{"formula": "Mg2PCl(11-20) surface", "sg": "P3m1", "case": "film 5.9 angstroms in thickness", "xc": "HSE06@PBE", "electron affinity [eV]": 3.54}
{"formula": "CdInAlO4", "sg": "Imma", "xc": "SevenNet-0 (machine-learned potential)", "volume [Å³ per atom]": 12.6}
{"formula": "CdI2-type hafnium(IV) selenide", "case": "isolated sheet, 1-layer-thick film", "xc": "rSCAN", "calculated band gap [eV]": 0.83, "measured": "bulk HfSe2 (P-3m1): band gap 1.1 eV"}
{"formula": "tungsten digermanide(110) surface", "sg": "I4/mmm", "case": "film 7.0 angstroms in thickness", "xc": "GGA-PBE", "remark": "doubtful: it includes the strain energy of another functional's geometry", "surface energy [J/m²]": 1.60}
{"formula": "MgCd2O3(11-20) surface", "sg": "P3m1", "case": "film 6.9 angstroms in thickness", "xc": "GGA-PBE", "ionization potential [eV]": 5.64}
{"formula": "delafossite PdCoO2(11-20) surface", "sg": "R-3m", "case": "film 5.7 angstroms in thickness", "xc": "PET-MAD-S 1.6 (machine-learned potential)", "surface energy [J/m²]": 1.98}
{"formula": "NbRu2Al", "sg": "P4/mmm", "xc": "GGA-PBE", "remark": "without LO-TO splitting", "top optical phonon [cm⁻¹]": 360}
{"formula": "BaPtAs", "sg": "P213", "case": "(001) surface, 10.2 Å film", "xc": "GGA-PBE", "calculated band gap [eV]": 0.00}
{"formula": "GeSi2", "sg": "P1", "xc": "GGA-PBE", "calculated widest gap near the Fermi level [eV]": 0.535, "calculated gap between filled and empty levels [eV]": 0.535}
{"formula": "CaCd2P2", "sg": "P-3m1", "xc": "HSE", "calculated smallest direct gap [eV]": 1.637, "measured": "band gap 1.58 eV (powder, photoluminescence)"}
{"formula": "Cd3ZnTe4", "sg": "P-43m", "xc": "HSE06@PBE", "calculated widest gap near the Fermi level [eV]": 1.544, "calculated gap between filled and empty levels [eV]": 1.544}
{"formula": "HfZr3O8", "sg": "I-42m", "case": "Nb_Zr (site 1 of 2), 1 of 12 replaced", "xc": "r²SCAN+D3(BJ)", "remark": "doubtful: differences from other cells or methods may come from unequal k-meshes, smearings or other settings", "largest spin moment on one atom [μB]": 0.466}
{"formula": "Hg2SSe(11-20) surface", "sg": "P3m1", "case": "film 6.4 angstroms in thickness", "xc": "PW91", "calculated smallest direct gap [eV]": 1.359}
{"formula": "AlInPO5", "sg": "P1", "xc": "SevenNet-l3i5+D3(BJ) (machine-learned potential)", "energy of formation [eV per atom]": -2.26}
{"formula": "Co2Pd", "sg": "P-3m1", "xc": "GGA-PBE", "density of states within about 0.4 eV of the Fermi level [states/eV per atom]": 1.052, "spin polarisation near the Fermi level [%]": -64.56, "largest spin moment on one atom [μB]": 1.803}
{"formula": "B6PN5", "sg": "P31m", "xc": "GGA-PBEsol", "mean electronic relative permittivity": 5.677, "long-wavelength refractive index (mean over directions)": 2.383, "birefringence (extraordinary less ordinary index)": 0.044}
{"formula": "Fe3Co", "case": "(010) thin film, around 8 Å thick, {110} surface in the parent cubic setting, substitutional Mn on the outermost Co sites", "xc": "LDA", "work function [eV]": 4.75}
{"formula": "K2PtSi2(11-20) surface", "sg": "P-3m1", "case": "film 11.5 angstroms in thickness", "xc": "HSE", "electron affinity [eV]": 3.33}
{"formula": "Ru2CoRh3", "sg": "P3m1", "xc": "GGA-PBEsol", "density of states within about 0.4 eV of the Fermi level [states/eV per atom]": 1.178, "spin polarisation near the Fermi level [%]": -6.54, "largest spin moment on one atom [μB]": 1.434}
{"formula": "TiMoN2", "sg": "P-3m1", "xc": "r²SCAN+SOC", "remark": "doubtful", "density of states within about 0.2 eV of the Fermi level [states/eV per atom]": 0.273}
{"formula": "HfTiSi4(010) surface", "sg": "Amm2", "case": "film 5.4 angstroms in thickness", "xc": "GGA-PBE", "surface energy [J/m²]": 2.01}
{"formula": "SiC", "sg": "P-6m2", "xc": "PET-OMat-S (machine-learned potential)", "volume [Å³ per atom]": 11.1, "measured": "SiC (R3m): volume 10.34 Å³/atom (diffraction)"}
{"formula": "SrLa2S2Se2", "sg": "Cc", "case": "P_S (site 1 of 2), x_P = 25%", "xc": "PBE+D3(BJ)", "calculated gap between filled and empty levels [eV]": 0.000}
{"formula": "Mg3ZnO4(11-20) surface", "sg": "R-3m", "case": "film 7.6 angstroms in thickness", "xc": "GGA-PBE", "electron affinity [eV]": 3.40}
{"formula": "hcp Cd", "sg": "P63/mmc", "case": "(10-10) surface, 10.2 Å film", "xc": "WC", "remark": "doubtful: it includes the strain energy of another functional's geometry", "surface energy [J/m²]": 0.50, "measured": "Cd (phase not stated): mean surface energy 0.675 J/m² (563 to 573 K)"}
{"formula": "Ba2TiNbO6", "sg": "P4/mmm", "xc": "LDA", "remark": "doubtful: it includes the strain energy of another functional's geometry", "energy of formation [eV per atom]": -3.35}
{"formula": "AuBe", "sg": "P213", "xc": "PBE+SOC", "calculated band gap [eV]": 0.00, "measured": "band gap 0 eV (a metal, no gap)"}
{"formula": "Al2TaNbO8", "sg": "Cm", "xc": "GGA-PBEsol", "volume [Å³ per atom]": 11.9}
{"formula": "In3Se2S", "sg": "Cm", "case": "isolated sheet, 1-layer-thick film", "xc": "PET-OMAD-S+D3(BJ) (machine-learned potential)", "cleavage energy [J/m²]": 0.49}
{"formula": "chromium(III) oxide chloride", "sg": "Pmmn", "xc": "rev-vdW-DF2", "largest spin moment on one atom [μB]": 2.831}
{"formula": "TiTaSi4", "sg": "F222", "case": "Ga_Si (14-fold site), 1 of 24 replaced", "xc": "GGA-PBEsol", "density of states within about 0.4 eV of the Fermi level [states/eV per atom]": 0.265}
{"formula": "BaCd2Sb2", "sg": "P-3m1", "case": "neutral V_Cd, 30 atoms per supercell", "xc": "GGA-PBE", "mean outward shift of the defect site's first shell of neighbours [Å]": -0.039, "largest shift of a host atom [Å]": 0.109}